[r2SCAN+U+rVV10] AgCl₄Cu (space group No. 15): atomic volume = 23.1 Å^3/atom
[DFT-r2SCAN] ZrNbFe4 (space group P-3m1): atomic volume = 14.3 Å^3/atom
[r2SCAN+rVV10] Br₄GdI₂Na₃ (space group No. 5): atomic volume = 33.1 Å^3/atom
[DFT-r2SCAN] Eu₂H₆Pd (space group No. 139): atomic volume = 10.8 Å^3/atom
[DFT-r2SCAN] F₅GaTl₂ (space group No. 63): atomic volume = 18.9 Å^3/atom
[DFT-r2SCAN] Ag₂Au₈Ta (space group No. 71): atomic volume = 18.4 Å^3/atom
[DFT-r2SCAN] BaAuAl2Sn (space group I4mm): atomic volume = 24.5 Å^3/atom
[DFT-r2SCAN] Al₂O₉PuSr₃ (space group No. 164): atomic volume = 12.1 Å^3/atom
[r2SCAN+rVV10] Sr11InSb9 (space group Iba2): atomic volume = 34.1 Å^3/atom; vs lab value: volume = 33.80 Å³/atom (120 K, diffraction)
[r2SCAN+rVV10] AsCl₃F₆S (space group No. 19): atomic volume = 17.5 Å^3/atom
[DFT-r2SCAN] PdCuAg (space group Cmcm): atomic volume = 14.6 Å^3/atom
[DFT-r2SCAN] AuPtY₂ (space group No. 11): atomic volume = 22.9 Å^3/atom
[DFT-r2SCAN] CuNaSe (space group No. 129): atomic volume = 18.7 Å^3/atom; vs lab value: volume = 19.11 Å³/atom (diffraction)
[DFT-r2SCAN] F₆MgPbZn (space group No. 163): atomic volume = 14.2 Å^3/atom
[DFT-r2SCAN] Co₃Ni (space group No. 221): atomic volume = 10.7 Å^3/atom
[DFT-r2SCAN] SrCo4Si6 (space group I-42m): atomic volume = 14.0 Å^3/atom
[r2SCAN+rVV10] C₁₅H₁₃N₃O₄ (space group No. 4): atomic volume = 9.4 Å^3/atom
[DFT-r2SCAN] Co₂Ge₂Sm (space group No. 139): atomic volume = 16.3 Å^3/atom
[DFT-r2SCAN] C₆Ta₅Ti (space group No. 12): atomic volume = 11.0 Å^3/atom
[r2SCAN+rVV10] Cl₆In₂SnSr (space group No. 146): atomic volume = 29.1 Å^3/atom
[DFT-r2SCAN] RhSn₃ (space group No. 64): atomic volume = 21.9 Å^3/atom
[DFT-r2SCAN] InMo4Se8 (space group F-43m): atomic volume = 21.6 Å^3/atom
[r2SCAN+U+rVV10] Cl₅CuKMg (space group No. 15): atomic volume = 24.4 Å^3/atom
[DFT-r2SCAN] Ba2CrH7 (space group C2/c): atomic volume = 14.5 Å^3/atom
[r2SCAN+rVV10] Br₆GeScTl (space group No. 149): atomic volume = 33.1 Å^3/atom
[DFT-r2SCAN] Cr₂In₂S₆Ti (space group No. 12): atomic volume = 21.2 Å^3/atom
[r2SCAN+rVV10] GdNpCl6 (space group C2): atomic volume = 31.6 Å^3/atom
[DFT-r2SCAN] Ir₂Ti₃V₃ (space group No. 155): atomic volume = 14.5 Å^3/atom
[DFT-r2SCAN] LaNiPRhSn (space group No. 129): atomic volume = 18.0 Å^3/atom
[r2SCAN+rVV10] AlCsP₂Se₇ (space group No. 5): atomic volume = 28.7 Å^3/atom
[r2SCAN+rVV10] C₉H₃N₃ (space group No. 4): atomic volume = 12.8 Å^3/atom; vs lab value: volume = 13.44 Å³/atom (173 K, diffraction)
[DFT-r2SCAN] Sr2LaCu3O6 (space group P4/mmm): atomic volume = 14.3 Å^3/atom